DFT-PBE predicts that Ti7Cu3Al4 [P4mm] has a density of states N(E) averaged over approximately EF ± 0.4 eV of 0.972 states/eV per atom, a spin polarization near the Fermi level of 0.84 % and a largest local magnetic moment (spin contribution) of 0.346 μB.

DFT-PBEsol predicts that W2CO [P-6m2] has an enthalpy of formation of -0.4 eV atom⁻¹.

PBE+D3(BJ) gives MnC2O6 [P21/c] (biaxially strained by +2.4% in the (001) plane) a cell volume per atom of 14 Å3/atom. Measurements on unstrained MnC2O6 (C2/c) find a volume of 14.68 Å³/atom (diffraction).

DFT (r2SCAN) gives Fe3Ge2 [P-6m2] (remark: doubtful) a single-crystal elastic constant C44 of 35.25 GPa, a Voigt-Reuss-Hill Poisson ratio ν_VRH of 0.329, a vL (polycrystal) of 5.257 km s⁻¹, a S-wave velocity of the polycrystalline material of 2.651 km s⁻¹ and a θD^el of 369.3 K.

rev-vdW-DF2 gives PbSnBr4 [R-3m] an enthalpy of formation of -1.1 eV atom⁻¹.

DFT (r2SCAN) predicts that Ga4PAs3 [R3m] has a calculated direct band gap of 0.870 eV. In experiments on Ga4PAs3 (alloy, F-43m), the band gap is 1.72 eV (film, photoluminescence).

PET-OMAD-S+D3(BJ) (machine-learned potential) gives BeCd4Se2Te3 [Cm] (+2% uniaxial strain along [001]) a cell volume per atom of 28 Å3/atom.

DFT (r2SCAN) predicts that Ta3Nb2VN6 [P3] has a lattice parameter a of 5.171 Å, a c-axis length of 5.730 Å, a density of 10.81 g/cm^3, a mean nearest-neighbour distance of 2.068 Å, a smallest first-neighbour distance of niobium of 2.042 Å and a maximum first-shell bond length around niobium of 2.152 Å.

DFT (r2SCAN) gives AlBN2 [Amm2] (under an applied pressure of 1.5 GPa) a hole effective mass (harmonic mean over directions) of 1.603 m0.

MACE-MPA-0 (machine-learned potential) predicts that Sr2PbNbO6 [P4mm] has a cell volume per atom of 16 Å3/atom.

DFT (LDA) gives InTe [P63/mmc] an enthalpy of formation of -0.3 eV atom⁻¹. When InTe (I4/mcm) is measured, the formation enthalpy is -17.2 kcal/mol (298 K).

DFT-PBE gives InAl3NAs3 [Cm] a density of states N(E) averaged over approximately EF ± 0.4 eV of 0.055 states/eV per atom.

DFT (LDA) gives a two-dimensional (2D) nanosheet of tin monosulfide (SnS) (uniaxial strain εxx = +3.2%, x ∥ shortest lattice vector) a strain energy of 3.691 meV/atom and a σ2D (uniaxial, tensile positive) of 0.938 N/m.

WC predicts that HfV [Pm-3m] (remark: not the ground state) has a density of states N(E) averaged over approximately EF ± 0.2 eV of 1.471 states/eV per atom, a mean magnitude of the group velocity on the Fermi surface of 3.015 10⁵ m/s, a spin polarization near the Fermi level of -26.70 % and a largest local magnetic moment (spin contribution) of 1.560 μB.

LDA (VWN) predicts that TiAgCoAl [Pmmm] (with the lattice vectors of TiRhCoAl) has a density of states N(E) averaged over approximately EF ± 0.2 eV of 0.902 states/eV per atom, a mean magnitude of the group velocity on the Fermi surface of 3.067 10⁵ m/s and a largest local magnetic moment (spin contribution) of 0.000 μB.

rev-vdW-DF2 predicts that graphite (carbon) [P63/mmc] has a VRH shear modulus G of 116.5 GPa, a Young's modulus E in the Hill approximation of 281.2 GPa, a single-crystal elastic constant C11 of 1060 GPa, a single-crystal elastic constant C12 of 189.4 GPa, a single-crystal elastic constant C13 of -4.08 GPa and a single-crystal elastic constant C33 of 42.20 GPa. Experiment gives it a shear modulus of 9.7 GPa (graphite, polycrystal, 298 K, isotropic graphite, extrapolated to zero porosity), a Young's modulus of 1000 GPa (graphite, single crystal, whisker, tensile along whisker axis), a C11 of 1060 GPa (graphite, single crystal, 293 K), a C12 of 180 GPa (graphite, single crystal, 293 K), a C13 of 0 GPa (graphite, single crystal, inelastic x-ray scattering) and a C33 of 36.5 GPa.

DFT (LDA) predicts that 1T-PtSe2 [P-3m1] (-4.5% biaxial strain in the (0001) plane) has a density of states N(E) averaged over approximately EF ± 0.2 eV of 0.252 states/eV per atom.

DFT (r2SCAN) predicts that hexagonal chromium disilicide (+3% [0001] uniaxial strain) has a cell volume per atom of 12 Å3/atom. In the lab, unstrained CrSi2 (P6422) shows a volume of 12.02 Å³/atom (diffraction).

rev-vdW-DF2 gives 2H-MoTe2 [P63/mmc] (at 1.5 GPa) (remark: without LO-TO splitting) a maximum zone-center phonon frequency (no LO-TO splitting) of 288 cm⁻¹. Measurements on MoTe2 (P63/mmc) at ambient pressure find a highest zone-centre phonon of 290 cm⁻¹ (micro-Raman).

DFT-PBEsol gives α-cristobalite silica (biaxially strained by +0.75% in the (001) plane) a strain along the (001) plane normal of 0.272 %.

DFT-PBE gives PbZnSeTe [R3m] a me* of 0.45 m0.

DFT-PBE gives Mn3Al9P [P63/mmc] a largest local magnetic moment (spin contribution) of 0.610 μB.

DFT (r2SCAN) predicts that vanadium dioxide (VO2) [Imma] (FM) has a calculated band-gap energy of 0.0 eV. In the lab, VO2 (monoclinic M1, P21/c) shows an optical gap of 0.6 eV (insulating phase).

SevenNet-l3i5 (machine-learned potential) gives Cu2HgHfS4 [I-42m] a cell volume per atom of 22 Å3/atom.

GW (G0W0 from PBE) gives GaAl3N4 [P-43m] (under an applied pressure of 4 GPa) a calculated band-gap energy of 4.8 eV. As measured, Al0.75Ga0.25N (alloy, wurtzite, P63mc) has a band gap of 5.25 eV (film, 300 K, deep-UV photoluminescence).

DFT-PBEsol gives barium monosilicide (BaSi) [Cmcm] an enthalpy of formation of -0.5 eV atom⁻¹. Experiment gives it a formation enthalpy of -100 kJ/mol (give or take 0.03, by Knudsen effusion).

DFT-PBE gives Li2MnCoAs2 [P-4m2] (remark: doubtful) a lattice parameter a of 3.816 Å, a c-axis length of 6.255 Å, a density of 5.061 g/cm^3, a mean nearest-neighbour distance of 2.502 Å, a smallest first-neighbour distance of cobalt of 2.409 Å and a maximum first-shell bond length around cobalt of 2.835 Å.

DFT-PBE gives Ru3Si [Fm-3m] (with the lattice vectors of Fe3Si) a density of states N(E) averaged over approximately EF ± 0.2 eV of 1.350 states/eV per atom and a mean magnitude of the group velocity on the Fermi surface of 2.492 10⁵ m/s.

DFT-PBE predicts that ZrTiV2Co4Si4 [Pm] (under biaxial strain of +2% in the (001) plane, other dimensions fixed) has a mean nearest-neighbour distance of 2.401 Å, a smallest first-neighbour distance of silicon of 2.277 Å and a maximum first-shell bond length around silicon of 2.748 Å.

DFT-PBE predicts that theta-Al2O3 [C2/m] has a calculated band-gap energy of 4.7 eV. Experiment gives it a band gap of 7.4 eV (θ).

DFT-PBE gives wurtzite gallium nitride (biaxially strained by -0.75% in the (0001) plane) (remark: without LO-TO splitting) a maximum zone-center phonon frequency (no LO-TO splitting) of 663 cm⁻¹. In experiments on unstrained GaN (P63mc), the highest zone-centre phonon is 692 cm⁻¹ (300 K, inelastic x-ray scattering).

DFT-PBEsol gives trigonal selenium a density of 5.472 g/cm^3, a mean nearest-neighbour distance of 2.442 Å, a lattice parameter a of 4.025 Å, a c-axis length of 5.125 Å and an average nearest-neighbor distance at the 2-coordinate Se site of 2.442 Å. Experimentally, it has a density of 4.79 g/cm³ (metallic, 298 K) and a = 4.36, c = 4.95 Å (298 K, crystalline).